DFT results

Formula	Space group	Case	Method	Result	lab value
WPt3	P63/mmc	-	r2SCAN	lattice parameter a 5.528 Å; c 4.618 Å	-
Ti3Sn	Pm-3m	-	r2SCAN	lattice parameter a 4.158 Å	-
CaCu2P2	I4/mmm	-	r2SCAN	lattice parameter a 4.001 Å; c 9.705 Å	-
V2Nb3Ta2C7	R3m	substitutional nitrogen on the carbon site (site 5 of 7), 14.3% N doping	r2SCAN	lattice parameter a 3.104 Å; c 53.01 Å; mean dopant-site bond length (CN = 6) 2.204 Å; per-atom volume change ΔV/V_0 -0.400 %	-
Th3P4-type hafnium(IV) nitride	-	-	r2SCAN	lattice parameter a 6.706 Å	a = 6.702 Å (powder)
CdHg3Zn2S6	P3m1	substitutional aluminum on the zinc site (site 1 of 2), 25% Al doping	r2SCAN	lattice parameter a 4.060 Å; c 20.11 Å; mean dopant-site bond length (CN = 4) 2.384 Å; per-atom volume change ΔV/V_0 1.179 %	-
hafnium trisulfide	P21/m	substitutional cerium on the hafnium site, 1 out of 12	r²SCAN+D3(BJ)	lattice parameter a 5.130 Å; unit-cell parameter b 3.631 Å; c 8.984 Å; mean dopant-site bond length (CN = 8) 2.763 Å; per-atom volume change ΔV/V_0 1.688 %	-
V3P	I-4	-	r2SCAN	lattice parameter a 9.306 Å; c 4.703 Å; mass density 5.995 g/cm³; mean NN distance 2.350 Å; minimum atomic pair distance r_min 2.307 Å	-
ZrTiTa2Si8	Pmm2	Pb substituting for Ti, 1 in 4	r2SCAN	lattice parameter a 3.597 Å; unit-cell parameter b 3.613 Å; c 14.49 Å; mean dopant-site bond length (CN = 10) 2.881 Å; per-atom volume change ΔV/V_0 3.804 %	-
ZrTi3V2Si6	Pm	-	r2SCAN	lattice parameter a 4.217 Å; unit-cell parameter b 3.851 Å; c 10.65 Å	-
CaGe3S4	Pm	Al substituting for Ge (site 1 of 3), 16.7% Al	rVV10	lattice parameter a 4.032 Å; unit-cell parameter b 3.890 Å; c 11.18 Å; mean dopant-site bond length (CN = 6) 2.759 Å; per-atom volume change ΔV/V_0 -2.424 %	-
Ti2ZnN	P63/mmc	substitutional nickel on the zinc site, 1 out of 8	r2SCAN	lattice parameter a 2.993 Å; c 13.26 Å; mean dopant-site bond length (CN = 12) 2.860 Å; per-atom volume change ΔV/V_0 -1.181 %	-
CrNi6Sb	P4/mmm	-	r2SCAN	lattice parameter a 3.623 Å; c 7.176 Å	-
B2 IrAl	-	substitutional platinum on the iridium site, 1 out of 16	r2SCAN	lattice parameter a 2.999 Å; mean dopant-site bond length (CN = 8) 2.611 Å; per-atom volume change ΔV/V_0 0.499 %	-
CV2	-	slab cut parallel to the (110) plane, thickness ≈ 7 Å	PBEsol	lattice parameter a 4.981 Å; unit-cell parameter b 7.246 Å; mean NN distance 1.942 Å; thickness between the outermost atoms 5.838 Å	-
sodium peroxide	P42/mnm	-	HSE06	lattice parameter a 5.422 Å; c 4.146 Å; mass density 2.125 g/cm³; mean NN distance 1.890 Å; average bond length from Na to its 4 closest atoms 2.276 Å	NaO (hexagonal, P-62m): density = 2.55 g/cm³
ordered Cs0.75Rb0.25Br	Cmmm	-	HSE06	lattice parameter a 10.28 Å; unit-cell parameter b 14.52 Å; c 5.133 Å	-
SnSi5N8	Pm	-	r2SCAN	lattice parameter a 7.716 Å; unit-cell parameter b 2.985 Å; c 7.855 Å	-
ZrV4Ru5	P4/mmm	-	r2SCAN	lattice parameter a 2.977 Å; c 16.04 Å; mass density 9.350 g/cm³; mean NN distance 2.570 Å; minimum atomic pair distance r_min 2.479 Å	-
NbIr3	Pm-3m	Bi substituting for Ir, 1 in 24	r2SCAN	lattice parameter a 3.925 Å; mean dopant-site bond length (CN = 12) 2.863 Å; per-atom volume change ΔV/V_0 2.019 %	-
Hf4Ti4C5	R3m	substitutional chlorine on the carbon site (site 3 of 3), 1 out of 10	r2SCAN	lattice parameter a 6.392 Å; c 15.80 Å; mean dopant-site bond length (CN = 6) 2.445 Å; per-atom volume change ΔV/V_0 3.383 %	-
Ir3InB	R-3m	substitutional magnesium on the indium site, 1 out of 7	r2SCAN	lattice parameter a 5.844 Å; c 7.157 Å; mean dopant-site bond length (CN = 12) 2.908 Å; per-atom volume change ΔV/V_0 -0.562 %	-
ZrNb2Si2C5	P3m1	substitutional arsenic on the carbon site (next to 4 Nb), 1 out of 20	r2SCAN	lattice parameter a 3.288 Å; c 14.23 Å; mean dopant-site bond length (CN = 4) 2.483 Å; per-atom volume change ΔV/V_0 2.095 %	-
Sr2Pd3AuGa4	P-4m2	Zn substituting for Ga (site 1 of 3), 1 in 16	r2SCAN	lattice parameter a 4.489 Å; c 10.09 Å; mean dopant-site bond length (CN = 4) 2.590 Å; per-atom volume change ΔV/V_0 -0.021 %	-
hexagonal Ni3In	-	substitutional tungsten on the indium site, 1 out of 6	PBEsol	lattice parameter a 5.214 Å; c 4.174 Å; mean dopant-site bond length (CN = 12) 2.546 Å; per-atom volume change ΔV/V_0 -1.745 %	-
PtPdNi6	P4/mmm	-	r2SCAN	lattice parameter a 3.617 Å; c 7.227 Å	-
diniobium carbide	P-3m1	-	r2SCAN	lattice parameter a 3.132 Å; c 4.984 Å	a = 3.128, c = 4.974 Å (Mo2C type, pseudohexagonal)
Ti5Ge2Bi	Fmmm	-	r2SCAN	lattice parameter a 9.555 Å; unit-cell parameter b 9.557 Å; c 12.14 Å	-
ordered BaIn3.5Al0.5	C222	substitutional lead on the indium site (site 1 of 5), 1 out of 21	r2SCAN	lattice parameter a 7.036 Å; unit-cell parameter b 7.018 Å; c 12.03 Å; mean dopant-site bond length (CN = 4) 3.065 Å; per-atom volume change ΔV/V_0 0.954 %	-
chalcopyrite copper indium telluride	-	-	r2SCAN	lattice parameter a 6.231 Å; c 12.49 Å	a = 6.179, c = 12.365 Å (chalcopyrite, 298 K)
Ba2SrPd4Sn3	P-4m2	-	r2SCAN	lattice parameter a 4.804 Å; c 11.24 Å	-
YOs2Si2	I4/mmm	-	r2SCAN	lattice parameter a 4.168 Å; c 9.606 Å	a = 4.135 Å (diffraction)